| Compound | Symmetry | Case | Theory | Remark | Result | experimental value |
|---|---|---|---|---|---|---|
| LaSTeTl | R3m | - | r2SCAN meta-GGA | - | volume 33.8 Å³ per atom | - |
| Cu2MgSiTe4 | I-42m | - | BLYP+U+SOC | - | calculated band gap 0.77 eV | - |
| Lu4N2SSeTe | Cm | - | r²SCAN+D3(BJ) | - | formation energy -2.01 eV per atom | - |
| AlAs2Ga3P2 | R3m | biaxial ε∥ = +1%, (11-20) plane | r²SCAN+D3(BJ)-ATM | - | calculated smallest direct gap 1.515 eV | - |
| ordered Mg0.5Cd0.5O | R-3m | biaxial ε∥ = +1.6%, (0001) plane | r2SCAN meta-GGA | without LO-TO splitting | highest zone-center phonon frequency 503 cm⁻¹ | - |
| HfMo3Se2Te6 | P3m1 | - | r²SCAN+rVV10 | - | volume 25.5 Å³ per atom | - |
| PdTa4 | Fmmm | - | HISS | - | volume 17.4 Å³ per atom | - |
| CuSi2 | Fm-3m | - | SCAN | - | formation energy 0.26 eV per atom | - |
| V3CN2 | Amm2 | - | r2SCAN meta-GGA | - | density of states within about 0.2 eV of the Fermi level 0.262 states/eV per atom; Drude plasma energy (mean over directions) 3.282 eV; resistivity times mean free path, ρλ (mean over directions) 18.10 10⁻¹⁶ Ω m² | - |
| CGeSi2 | I-42d | - | HSE06 hybrid DFT | - | calculated band gap 1.17 eV | - |
| AlCaGa2Zn | I-4m2 | +3% equibiaxial strain in (001), other strain components zero | HSE06 hybrid DFT | - | lowest optical phonon at the zone centre (negative if imaginary) 76.65 cm⁻¹ | - |
| bcc Ta | - | - | DFT (PBEsol) | - | electron-phonon coupling constant λ 0.949; electrons' mean free path at 300 K 3.649 nm | electron–phonon coupling constant 0.73 (tunnelling) |
| SrZn2GeP | I4mm | - | DFT (PBEsol) | - | lowest optical phonon at the zone centre (negative if imaginary) 84.84 cm⁻¹ | - |
| CdPb3S2Se2 | R3m | - | DFT (PBEsol) | - | elastic constant C13 48.36 GPa; elastic constant C33 85.98 GPa; elastic constant C44 33.10 GPa; Poisson's ratio (Hill average) 0.323; longitudinal speed of sound in a polycrystal 3.474 km/s; transverse speed of sound in a polycrystal 1.778 km/s | - |
| orthorhombic B2Mo2Ni | - | - | MACE-MPA-0 (machine-learned potential) | - | volume 10.3 Å³ per atom | volume 10.23 Å³/atom (diffraction) |
| LiTiRhSn | F-43m | - | WC | - | mean electron effective mass 0.90 electron masses | - |
| AgGePSe | R3m | - | PET-OMat-S (machine-learned potential) | - | lowest optical phonon at the zone centre (negative if imaginary) 41.05 cm⁻¹ | - |
| Mo4Ta | I4/m | biaxial ε∥ = +1.2%, (001) plane | HSE06 hybrid DFT | without LO-TO splitting | highest zone-center phonon frequency 263 cm⁻¹ | - |
| Br2Cl4HfRb2 | I4/m | - | PET-OMat-S+D3(BJ) (machine-learned potential) | - | volume 30.7 Å³ per atom | - |
| Hf3TiRh2 | P4/mmm | - | DFT-LDA | - | density of states within about 0.2 eV of the Fermi level 0.873 states/eV per atom | - |
| Al2Ga5P3Sb4 | R3m | 6 GPa | PBE0 | - | volume 23.2 Å³ per atom | - |
| stibnite S3Sb2 | Pnma | +2% uniaxial strain parallel to [001] | r²SCAN+D3(BJ) | without LO-TO splitting | highest zone-center phonon frequency 347 cm⁻¹ | - |
| GeNi2 | P63/mmc | biaxial ε∥ = -1%, (0001) plane | r2SCAN meta-GGA | - | calculated band gap 0.00 eV | - |
| AlGa2N5Sc2 | R3m | 12 GPa | r2SCAN meta-GGA | without LO-TO splitting | highest zone-center phonon frequency 774 cm⁻¹ | - |